Computed values

* rhombohedral Na₃SbSeS₃ [R3m, #160], -0.75% biaxial strain in the (0001) plane: mBJ reciprocal of the direction-averaged inverse hole effective mass 1.161 mₑ
* MgSn2Zn5Te8 [P3m1]: PBE D_calc 4.996 g/cc, average nearest-neighbor distance 2.735 angstrom, cell parameter a 4.405 angstrom, c-axis length 31.84 angstrom, mean Sn-site bond distance (CN = 4) 3.119 angstrom
* trigonal Mo₄S₃Se₂Te₃ [P3m1, #156]: PBE+D3(BJ) cell parameter a 3.305 angstrom, c-axis length 25.70 angstrom, D_calc 6.970 g/cc, average nearest-neighbor distance 2.543 angstrom
* monoclinic ScNbP₂Br₂ [Pm, #6]: vdW-DF-C09 formation energy per atom -1.06 eV atom⁻¹
* Ti3GeS4O [P-6m2], on the lattice of V3GeS4O: PBEsol DOS within ~0.2 eV of EF 0.636 states/eV per atom
* orthorhombic Ta₃Al₅ [Pmmm, #47]: PBEsol bulk modulus B0 150 GPa
* CuPt-ordered GaAlAs₂, -1.5% uniaxial strain along [0001]: PBEsol mean transverse strain ε_trans 0.322 %
* monoclinic Ni₃Sn₂Sb₂ [Cm, #8]: PET-OMat-S (machine-learned potential) Hill-averaged shear modulus GH 41.61 GPa, VRH-averaged elastic modulus E 109.4 GPa
* monoclinic HfTaV₂S₈ [P2/m, #10]: LDA (remark: doubtful: the cells may be in different spin or electronic states, so their differences needn't come from the stated change) formation energy per atom -1.11 eV atom⁻¹
* ZrSnTe₄, 2D slab: PBE DOS within ~0.2 eV of EF 0.330 states/eV per atom
* alpha-cristobalite-like carbon dioxide: HSE06@PBE calculated band gap 9.02 eV
* monoclinic Pt₃PdGeSi₃ [Pm, #6], +1% biaxial strain in the (010) plane, other dimensions held: PET-MAD-S 1.6 (machine-learned potential) strain energy 3.258 meV/atom, mean biaxial stress (tension positive) 3.312 GPa
* cubic Dy₃AlN [Pm3̄m, #221]: MS2 net magnetic moment μ 2.91 μB/atom
* 21R-silicon carbide [R3m, #160]: PBE E − E(P63mc, form 1) 0.00 meV/atom
* monoclinic indium monosulfide [C2/m, #12], +3% biaxial strain in the (010) plane: LDA mean atomic volume 23.1 Å^3/atom; vs experiment: unstrained InS (Pnnm): volume 23.29 Å³/atom (diffraction)
* cubic nickel [Fm3̄m, #225], +1.5% biaxial strain in the (001) plane: SevenNet-0 (machine-learned potential) mean atomic volume 10.9 Å^3/atom; vs experiment: unstrained Ni (Fm-3m): volume 10.94 Å³/atom (293 K, diffraction)